We ran PBEsol on the (1 0 0) facet of KLaC2O6 (Pmn21) (7.7 Å thick film) and found that its ionization energy is 5.75 eV.
In experiments on NbN (phase not stated), the work function is 3.92 eV. When the (11-20) facet of WC-type niobium nitride (7.4 Å thick film) is calculated with RPBE, the work function is 3.90 eV.
We ran r2SCAN on a neutral N vacancy (site 1 of 4) in Sc2InAlN4 (Pmm2) (32-atom cell, from the pure elements) and found that its formation energy is 3.01 eV.
When Sn3PbSeS3 (P4/mmm) is calculated with r2SCAN, the formation energy is -0.45 eV/atom.
When a 2D sheet of ordered Sn0.5Ge0.5Se2 is calculated with PBEsol, the ionization energy is 5.73 eV.
When the (010) surface of Pt2Mo-type VNi2 (Immm) (8.9 Å film) is calculated with PBE, the density of states within about 0.2 eV of the Fermi level is 1.331 states/eV per atom.
In the lab, the (110) surface of AlSb (F-43m) shows an ionisation energy of 5.22 eV ((110) face). When the (1 1 0) facet of aluminum antimonide (8.8 Å thick film) is calculated with HSE06@PBE, the ionization energy is 5.19 eV.
When the (1 0 0) facet of ordered Zr0.8Ti0.2C (C2/m) (19.0 Å thick film) is calculated with PW91, the density of states within about 0.2 eV of the Fermi level is 0.294 states/eV per atom.
When a tin dopant on an indium site (SnIn) (next to 2 N) in In4P2NSb (Pmm2) (x_Sn = 12.5%) is calculated with PBE, the density of states within about 0.4 eV of the Fermi level is 0.179 states/eV per atom.
When a neutral potassium monovacancy (VK) in ordered Cs0.25K0.75Cl (Pm-3m) (pure-element reservoirs, 32-atom supercell) is calculated with MACE-MPA-0+D3(BJ) (machine-learned potential), the formation energy is 3.20 eV.
When a 2D sheet of ordered In0.5Ga0.5S (P-3m1) (thickness of 2 layers) is calculated with PBE+D3(BJ), the mean electron effective mass is 0.21 m_e.
We ran PBE+D3(BJ) on a neutral selenium antisite on the sulfur site (SeS) (site 4 of 4) in W3S4Se2 (P3m1) (pure-element reservoirs, 36-atom supercell) and found that its formation energy is 0.58 eV.
We ran PBEsol on the (1 0 0) facet of scrutinyite (lead dioxide) (7.6 Å thick film) and found that its surface energy is 1.16 J/m2.
We ran r2SCAN on the (0001) facet of dhcp cobalt (4.0 Å thick film) and found that its net magnetic moment is 1.77 μB/atom.
When a gallium dopant on a cadmium site (GaCd) in antiperovskite Ni3CdC (sublattice concentration 1/8) is calculated with PBEsol, the lattice constant a is 3.801 Å, the mean distance from the doped site to its 12 nearest neighbours is 2.572 Å and the change in volume per atom is -0.795 %.
We ran rev-vdW-DF2 on a neutral Al vacancy (next to 1 Ir, 3 Mo and 6 Ru) in MoRu2Ir2Al4 (P3m1) (36-atom cell, from the pure elements) (remark: doubtful: it includes the strain energy of another functional's geometry) and found that its formation energy is -0.45 eV.
When ordered Na1.5Li0.5O (Pn-3m) is calculated with PBEsol (remark: doubtful), the hole mass (harmonic mean over directions) is 1.410 m_e.
When the (0 0 1) facet of alpha-magnesium hydride (P42/mnm) (15.0 Å thick film) is calculated with PET-MAD-S 1.6 (machine-learned potential), the surface energy is 0.82 J/m2.
We ran PBEsol+D3 on ordered GaAs0.25P0.75 (P-43m) and found that its formation energy is -0.38 eV/atom.
We ran PBE on Ge substituting for P in ZnSnP2 (P-4m2) (1 in 16) and found that its substitution energy is 1.19 eV.
We ran MACE-MPA-0+D3(BJ) (machine-learned potential) on the (11-20) facet of Al3NP2 (P3m1) (7.2 Å thick film) and found that its surface energy is 0.80 J/m2.
When the (0001) surface of hcp Mg (P63/mmc) (10.3 Å film) is calculated with PBE (remark: doubtful: the k-mesh, or the interpolation on it, may be too coarse), the density of states within about 0.2 eV of the Fermi level is 0.446 states/eV per atom.
We ran PET-MAD-S 1.6 (machine-learned potential) on ordered CdS0.8Se0.2 (Imm2) and found that its volume is 26.0 Å³/atom.
We ran r2SCAN on an indium dopant on a silicon site (InSi) (10-fold site) in TiTaGe2Si2 (C2) (x_In = 12.5%) and found that its lattice constant a is 4.965 Å, its lattice constant b is 8.549 Å, its lattice constant c is 5.033 Å, its mean distance from the doped site to its 10 nearest neighbours is 2.833 Å and its change in volume per atom is 2.716 %.